Simulation summary

The (001) surface of CoPSe (Pbca) (5.5 Å film) was studied in r²SCAN, where its average nearest-neighbor distance equals 2.216 angstrom, its slab thickness between the outermost nuclei equals 3.820 angstrom and its shortest interatomic distance equals 2.165 angstrom.
Within SevenNet-0 (machine-learned potential), Al₆MnSi₂ (P6̄2m) is found to have a bulk modulus B_0 of 74 GPa.
Within vdW-DF2, a Mn_Ti center in CuMoTiZr (F4̄3m) (1/8 substitution) is found to have a density of electronic states g(E) within roughly 0.4 eV on either side of the Fermi level of 0.860 states/eV per atom, a spin polarization near the Fermi level of 3.16 %, a total spin magnetic moment of the cell of 3.881 Bohr magnetons and a highest spin magnetic moment among all atomic sites of 3.017 Bohr magnetons.
Within r²SCAN, KO₆Pb₂Ru (P2₁/c) (remark: doubtful) is found to have a cell volume per atom of 14.7 Å³/atom.
A neutral W_Ta center in Mo₄TaW₂ (I4mm) (35-atom simulation cell, with respect to the elemental phases) was studied in GGA-PBEsol, where its defect formation enthalpy ΔH_f equals 0.42 eV.
hexagonal LaO₄P was studied in HSE, where its calculated maximum bandgap in the neighbourhood of the Fermi energy equals 7.055 eV and its calculated energy of the lowest unoccupied state relative to the highest occupied state equals 7.055 eV. As measured, LaO4P (P21/c) has an optical gap of 8.0 eV (host exciton creation energy near 10 K).
Within DFT-LDA, a neutral V_S center (site 2 of 6) in Pb₅S₈Sn₃ (Pmm2) (32-atom simulation cell, with respect to the elemental phases) is found to have a defect formation enthalpy ΔH_f of 2.52 eV.
The (010) face of Ni₃RhSi₂ (Pmc2₁) (t_film = 6.9 Å) was studied in DFT-LDA (remark: doubtful: it includes the strain energy of another functional's geometry), where its surface energy σ equals 2.76 J/m^2.
Within GGA-PBEsol, the (101) face of Cr₂LaP₂ (I4/mmm) (t_film = 7.1 Å) is found to have an average nearest-neighbor distance of 2.416 angstrom, a slab thickness between the outermost nuclei of 5.948 angstrom and a shortest interatomic distance of 2.287 angstrom.
Within GGA-PBEsol, the (010) face of Bi₂O₂Sr₂Te₃ (C2/m) (t_film = 4.2 Å) is found to have an ionization potential (IP) of 4.93 eV.
A Ga_Si center (site 2 of 3) in β′-Mg₉Si₅ (1/10 substitution) was studied in HSE, where its ΔE_sub equals 0.28 eV.
Within r2SCAN+rVV10, the (001) face of HgKS (C2/m) (t_film = 14.2 Å) (remark: doubtful: it includes the strain energy of another functional's geometry) is found to have a surface energy σ of 0.27 J/m^2.